Computed values

Calculations on NaLiCdTiO₄ in I4̄ (+1.5% (001) biaxial strain) with PBEsol yield a volume of 13.3 Å³/atom.
With PET-OMAD-S (machine-learned potential), we obtain for CdPbBi2 in I-42d a volume of 39.0 Å³/atom.
With PBEsol, we obtain for AlB₂N₂P in I4̄m2 (at 10 GPa) a volume of 8.9 Å³/atom.
With rMS-RPBEl, we obtain for KBaSeBr in P4/mmm a volume of 38.6 Å³/atom.
With r2SCAN, we obtain for Cd₃Pt₂Au in P4/mmm a volume of 17.6 Å³/atom.
Calculations on K2Pb2S3 in C2/m with PET-OMAD-S (machine-learned potential) yield a volume of 32.1 Å³/atom.
With PBEsol, we obtain for SrLa2ZnO5 in I4/mcm a volume of 14.5 Å³/atom.
Calculations on VGaRu₂ in P4/mmm with r2SCAN yield a volume of 13.4 Å³/atom.
With PBEsol, we obtain for PdAuAgIn in I4̄m2 (-2.4% (100) biaxial strain) a volume of 16.7 Å³/atom.
Experiment gives Al2Cu (I4/mcm) a volume of 14.96 Å³/atom (diffraction). With HSE06, we obtain for Al₂Cu in Pmmm (remark: doubtful: it relaxed to a cell whose proportions differ from the given one's by over 8%) a volume of 14.6 Å³/atom.
Calculations on RuRhPtAl₃ in Amm2 (+3% (001) biaxial strain) with PBEsol yield a volume of 13.9 Å³/atom.
Calculations on RuSi in P21/c with MS1 yield a volume of 12.8 Å³/atom.
Calculations on RbAgSc₂S₄ in P6̄m2 with WC yield a volume of 21.1 Å³/atom.
With r2SCAN, we obtain for LiTiPdAl in F4̄3m a volume of 14.4 Å³/atom.
With r2SCAN+D3(BJ)-ATM, we obtain for IrN2 in P21/c (+2.4% biaxial strain in the (010) plane) a volume of 9.5 Å³/atom.
With HSE06+D3, we obtain for PbBrI in R3̄m (at 3 GPa) a volume of 34.6 Å³/atom.
With HSE06, we obtain for LiAg₄Cl₅ in I4/m a volume of 21.2 Å³/atom.
In the lab, Li2NiO2 (Immm) shows a volume of 9.39 Å³/atom (diffraction). With PET-OMat-S (machine-learned potential), we obtain for orthorhombic Li₂NiO₂ a volume of 9.8 Å³/atom.
As measured, Bi2O3 (P-421c) has a volume of 16.88 Å³/atom (diffraction). With r2SCAN+D3(BJ), we obtain for bismuth trioxide in R3m a volume of 18.4 Å³/atom.
Calculations on Sn₂ZrS₃Se₃ in P3m1 (at 1 GPa) with rVV10 yield a volume of 24.4 Å³/atom.
With r2SCAN, we obtain for CdHgZn₃S₃Te₂ in Cm a volume of 25.1 Å³/atom.
With MACE-MPA-0 (machine-learned potential), we obtain for In₂AlGaO₄ in C2 a volume of 18.3 Å³/atom.
Calculations on Au₂In₂TeSe₃ in C2 with HSE06 yield a volume of 29.1 Å³/atom.
Calculations on ZrCu₂Ge₂ in Fmmm with r2SCAN yield a volume of 15.4 Å³/atom.
With LDA, we obtain for MnFe₇ in Fm3̄m (remark: doubtful) a volume of 9.7 Å³/atom.
Calculations on ordered Ge₀.₁₂₅Si₀.₈₇₅ in Cm (-1.6% (001) biaxial strain) with PBEsol yield a volume of 20.0 Å³/atom.
With SevenNet-l3i5+D3(BJ) (machine-learned potential), we obtain for Ar in Pm-3n a volume of 36.0 Å³/atom.
Calculations on NaAgMgSiTe4 in I-4 with PET-OMat-S (machine-learned potential) yield a volume of 33.7 Å³/atom.
Calculations on ordered Hf₀.₅Ti₀.₅Zn in P4/mmm with SevenNet-l3i5 (machine-learned potential) (remark: doubtful: it relaxed to a cell whose proportions differ from the given one's by over 8%) yield a volume of 17.0 Å³/atom.
Calculations on KNa2Bi in Fm-3m with PET-OMat-S (machine-learned potential) yield a volume of 31.8 Å³/atom.
Calculations on Mo₂Ru₄AgAl in R3̄m (-2.4% [0001] uniaxial strain) with r2SCAN yield a volume of 14.3 Å³/atom.
With PBEsol, we obtain for CsRbSn₂O₃ in C2 a volume of 24.2 Å³/atom.